DFT (PBEsol) run on RbAsS₂ in Cc finished: softest optical mode frequency at q = 0 (negative if unstable) = 28.94 cm-1, mean high-frequency relative permittivity = 4.359, long-wavelength refractive index n∞ averaged over polarisation directions = 2.088
vdW-DF-C09 run on TiSn in P6₃/mmc, at the lattice parameters of TiGe finished: softest optical mode frequency at q = 0 (negative if unstable) = 161.9 cm-1
SevenNet-l3i5+D3(BJ) (machine-learned potential) run on ordered Ba₀.₅Sr₀.₅CaLa₂O₅ in I422 finished: softest optical mode frequency at q = 0 (negative if unstable) = -47.99 cm-1
DFT (r2SCAN) run on rock salt silver monochloride, uniaxial strain ∥ [111]: +1.6% finished: softest optical mode frequency at q = 0 (negative if unstable) = 112.5 cm-1, mean high-frequency relative permittivity = 4.521, long-wavelength refractive index n∞ averaged over polarisation directions = 2.126, optical anisotropy Δn (ne − no) = 0.015; vs measured: unstrained AgCl (Fm-3m): electronic permittivity 3.97, refractive index 2.0224 (at 1000 nm, 293 K)
DFT (PBEsol) run on WTaMo4 in Cmmm finished: softest optical mode frequency at q = 0 (negative if unstable) = 148.2 cm-1, electron-phonon coupling strength λ = 0.277, electron mean free path λ (300 K) = 16.19 nm
PET-OMAD-S (machine-learned potential) run on MgScCu₃Ag in R3m finished: softest optical mode frequency at q = 0 (negative if unstable) = 78.36 cm-1
SevenNet-0 (machine-learned potential) run on Na₄HClBr₂ in P2/m finished: softest optical mode frequency at q = 0 (negative if unstable) = 62.06 cm-1
DFT (PBEsol) run on Tl₂PBi in I4̄2d (remark: metallic, and in good metals electrons carry most of the heat; the lattice part leaves out scattering by electrons, so may be too high) finished: softest optical mode frequency at q = 0 (negative if unstable) = 11.36 cm-1, κL,c(300 K) = 0.571 W/m·K
DFT (PBEsol) run on Rb₄BiAsSb₄ in Fmm2 (remark: doubtful: it relaxed to a cell whose proportions differ from the given one's by over 8%) finished: softest optical mode frequency at q = 0 (negative if unstable) = 22.87 cm-1
SevenNet-0 (machine-learned potential) run on Ca2MgSe3 in P-3m1 finished: softest optical mode frequency at q = 0 (negative if unstable) = 72.37 cm-1
DFT (PBEsol) run on K₂CuGaF₆ in C2/m finished: softest optical mode frequency at q = 0 (negative if unstable) = -37.26 cm-1, mean high-frequency relative permittivity = 2.085, long-wavelength refractive index n∞ averaged over polarisation directions = 1.444
PET-OMat-S (machine-learned potential) run on Hf₂ZrTi₃N₆ in C2/m, at 12 gigapascals finished: softest optical mode frequency at q = 0 (negative if unstable) = 102.8 cm-1
HSE06+D3(BJ) run on ordered AsSbS₁.₅Se₁.₅ in R3m finished: softest optical mode frequency at q = 0 (negative if unstable) = -53.63 cm-1
PET-OMat-S (machine-learned potential) run on Ti3Cu2Zn in P4/mmm finished: softest optical mode frequency at q = 0 (negative if unstable) = 100.9 cm-1
SevenNet-l3i5 (machine-learned potential) run on PdIrGe₂ in Pmc2₁ finished: softest optical mode frequency at q = 0 (negative if unstable) = 58.71 cm-1
HSEsol run on PdAl in P2₁3, under biaxial strain of +2% in the (001) plane finished: softest optical mode frequency at q = 0 (negative if unstable) = 122.3 cm-1
DFT (PBEsol) run on NaMoO₂ in R3̄m finished: softest optical mode frequency at q = 0 (negative if unstable) = 191.5 cm-1
DFT (PBEsol) run on Zr₄TiMoN₆ in P3m1 finished: softest optical mode frequency at q = 0 (negative if unstable) = 95.87 cm-1
SevenNet-l3i5 (machine-learned potential) run on Cu₆TeSe₆ in R3̄m finished: softest optical mode frequency at q = 0 (negative if unstable) = 28.55 cm-1
DFT (PBEsol) run on TaNbV2N4 in Pmm2 finished: softest optical mode frequency at q = 0 (negative if unstable) = 193.0 cm-1
DFT (r2SCAN) run on Na4BaP2 in R-3m finished: softest optical mode frequency at q = 0 (negative if unstable) = 66.35 cm-1
MACE-MPA-0 (machine-learned potential) run on AuCuGa₂O₄ in P6̄m2, at the lattice parameters of AgCuGa₂O₄ finished: softest optical mode frequency at q = 0 (negative if unstable) = 46.33 cm-1
DFT (PBEsol) run on RhCoPd₂As₂ in P4̄m2 finished: softest optical mode frequency at q = 0 (negative if unstable) = 67.80 cm-1
DFT (r2SCAN) run on SrScAu₂Ga₂ in P3̄m1 finished: softest optical mode frequency at q = 0 (negative if unstable) = 63.56 cm-1